WGaBr6 (space group F-43m, #216), at the lattice parameters of WGaCl6 by r2SCAN+SOC → electronic DOS in a window of about ±0.2 eV centered on the Fermi energy 0.666 states/eV per atom
TiGaBr6 (space group R-3, #148) by r²SCAN → atomic volume 26.9 Å3/atom
C26H26S2 (space group P-1, #2), under 2 GPa pressure by r2SCAN+rVV10 → effective mass of electrons 2.56 m₀
K2LiAs (space group Cmcm, #63) by B3LYP → calculated electronic band gap 1.78 eV
HfMoS2Te2 (space group P-6m2, #187) by BEEF-vdW → Voigt–Reuss–Hill shear modulus 14.94 GPa, Young's modulus (Voigt–Reuss–Hill average) 36.97 GPa, elastic stiffness constant C11 117.6 GPa, elastic stiffness constant C12 39.11 GPa, elastic stiffness constant C13 1.63 GPa, elastic stiffness constant C33 11.27 GPa
TeP2O6F2 (space group P-3, #147), ε_biax = +1% in the (0001) plane by PBEsol+D3(BJ) → calculated electronic band gap 3.63 eV
ScV2B6 (space group P63/mmc, #194) by GGA-PBEsol → electronic DOS in a window of about ±0.4 eV centered on the Fermi energy 0.300 states/eV per atom, Voigt–Reuss–Hill shear modulus 250.9 GPa, Young's modulus (Voigt–Reuss–Hill average) 570.1 GPa, Γ-point frequency of the computational cell's topmost phonon branch 958.6 cm⁻¹, energy relative to the P6/mmm ordering with 50% unlike pairs -3.481 meV per atom, isotropic Poisson ratio (VRH) 0.136
KIrSe2 (space group P-3m1, #164), at the lattice parameters of KIrS2 by Hartree-Fock+SOC → calculated direct band gap 8.608 eV
BaSrSbBr (space group R3m, #160) by TASK → effective mass of electrons 0.46 m₀
Ni3In2Se2 (space group R-3m), -1% biaxial strain in the (0001) plane by MACE-MPA-0 (machine-learned potential) → atomic volume 17.6 Å3/atom
Rb2MnI4 (space group I4/mmm, #139) by AK13 (remark: not the ground state) → magnetic moment per atom 0.71 μB/atom
Fe7Ni (space group Fm-3m, #225) by GGA-PBEsol (remark: not the ground state; doubtful) → electronic DOS in a window of about ±0.2 eV centered on the Fermi energy 1.456 states/eV per atom, electron spin polarization in an energy window around E_F 22.91 %, Voigt–Reuss–Hill shear modulus 136.5 GPa, Young's modulus (Voigt–Reuss–Hill average) 340.8 GPa, elastic stiffness constant C11 329.3 GPa, elastic stiffness constant C12 174.4 GPa
ScInO3 (space group P2/m, #10), at the lattice parameters of GaInO3 by DD-RSH-CAM → calculated electronic band gap 4.64 eV
RbIn2GaI4 (space group P2/m) by PET-OMat-S (machine-learned potential) → bulk modulus B 13 GPa
sodium hydride (NaH) (space group Fm-3m, #225) by AM05 → atomic volume 14.2 Å3/atom [lab value: volume = 14.53 Å³/atom (diffraction)]
Ta6Te (space group C2/c, #15) by SevenNet-l3i5 (machine-learned potential) → frequency of the lowest Γ-point optical mode (negative values denote imaginary frequencies) 27.19 cm⁻¹
GeWS2Se2 (space group P-3m1, #164) by LDA → formation energy -0.37 eV atom⁻¹
Ti3Sn (space group Pm-3m, #221) by vdW-DF-C09 → formation energy -0.29 eV atom⁻¹
K2MgCl2I2 (space group I4/mmm), at 1.5 GPa by r²SCAN → strong-absorption onset (α = 10 μm⁻¹) 5.824 eV, power reflection coefficient at 589 nm 8.971 %, RI at 589 nm 1.855, optical extinction coefficient at a wavelength of 589 nm 0.000, RI at 193 nm 2.769, optical extinction coefficient at a wavelength of 193 nm 0.407
Fe2MnPt (space group Fm-3m, #225) by r²SCAN → lattice parameter a 5.980 Å, theoretical density 11.23 g/cm3, mean nearest-neighbour distance 2.590 Å
Mg2Co2Si (space group P4/mbm, #127) by GGA-PBEsol → frequency of the lowest Γ-point optical mode (negative values denote imaginary frequencies) 127.3 cm⁻¹
Co3Pt4Cu5 (space group P3m1, #156), under uniaxial strain of +0.75% in the [11-20] direction by r²SCAN → atomic volume 13.0 Å3/atom
Li2CdSiTe4 (space group I-42m, #121) by GGA-PBEsol → atomic volume 29.7 Å3/atom
TaAg5 (space group C2/m) by PET-OMat-S (machine-learned potential) → formation energy 0.20 eV atom⁻¹
PtAuO2 (space group P2/m, #10), under uniaxial strain of -1% in the [001] direction by GGA-PBEsol → atomic volume 14.0 Å3/atom
Cr3Co (space group Pm-3n, #223), at the lattice parameters of Cr3Pd by r2SCAN+SOC → magnetic moment per atom 0.71 μB/atom
Pd4Mg3Al (space group Im-3m, #229) by HSE12s → calculated electronic band gap 0.00 eV
TiCo2Ni (space group I-4m2, #119) by LDA → magnetic moment per atom 0.51 μB/atom
vanadium(II) sulfide (VS) (space group Cmcm, #63), at the lattice parameters of VSe by SevenNet-0 (machine-learned potential) (remark: doubtful: it relaxed to a cell whose proportions differ from the given one's by over 8%) → Γ-point frequency of the computational cell's topmost phonon branch 214.6 cm⁻¹
Zr3Pt2NiGe3 (space group P3m1, #156) by DSH+SOC → calculated direct band gap 1.575 eV
Cu2HgSnTe4 (space group I-4, #82) by GGA-PBEsol → lattice parameter a 6.172 Å, cell length c 12.36 Å, theoretical density 6.751 g/cm3, mean nearest-neighbour distance 2.609 Å [lab value: Cu2HgSnTe4 (tetragonal, I-42m): density = 6.66 g/cm³ (directly measured density)]
CdAl2Te4 (space group P-42m) by GGA-PBEsol → frequency of the lowest Γ-point optical mode (negative values denote imaginary frequencies) 48.50 cm⁻¹, average high-frequency dielectric constant 8.475, zero-frequency electronic refractive index (directional average) 2.911